First-principles data

| Formula | Space group | System | measured | Theory | Result |
|---|---|---|---|---|---|
| CsRb2TlAt4 | P4/mmm | - | - | r2SCAN+rVV10 | net moment 0.00 μB per atom |
| TaIr12In3B2 | Pn-3m | - | - | DFT (r2SCAN) | bulk modulus 281 GPa |
| MgPNS₂ | P2₁/c, #14 | - | - | r2SCAN+rVV10 | volume 18.5 Å³ per atom |
| BaMgTaN₃ | P2₁/c, #14 | without spin polarization | - | DFT (r2SCAN) | energy of formation -1.29 eV per atom |
| ZnSiO3 | P63/mmc | - | ZnSiO3 (C2/c): volume = 11.05 Å³/atom (diffraction) | DFT (r2SCAN) | volume 9.4 Å³ per atom |
| Mn₅AgGe₄ | P31m, #157 | - | - | DFT (r2SCAN) | volume 15.1 Å³ per atom |
| CaZnSn₂ | R3̄m, #166 | - | - | DFT (r2SCAN) | volume 27.3 Å³ per atom |
| Ni₂CoMoO₆ | P1̄, #2 | - | - | r2SCAN+U | net moment 0.10 μB per atom |
| K₄FeTe₃ | Cmc2₁, #36 | - | - | DFT (r2SCAN) | energy of formation -0.91 eV per atom |
| CoTi₂WN₅ | P1̄, #2 | - | - | DFT (r2SCAN) | net moment 0.00 μB per atom |
| ZrNb2MnFe4 | R3m | (12-32) surface | - | DFT (r2SCAN) | surface energy 2.44 J/m² |
| BaVC | P42/mmc | - | - | DFT (r2SCAN) | net moment 0.00 μB per atom |
| V3MnCo4 | Im-3m | - | - | r2SCAN+rVV10 | volume 11.8 Å³ per atom |
| MgAl₂S₄ | Pc, #7 | - | - | r2SCANh | energy of formation -1.43 eV per atom |
| Ti₂WMo₂Mn₆In | Immm, #71 | double counting: fixed, bands: pbesol, kelvin: 600 | - | PBEsol+DMFT at 600 K with a fixed double counting | magnetic ions' share of the states at the poorer edge of the gap by DMFT, taken as 0 if there is no gap or a wide band sets it 0.00 % |
| BiSnGeO₅ | Pnn2, #34 | - | - | r2SCAN+rVV10 | calculated band gap 1.96 eV |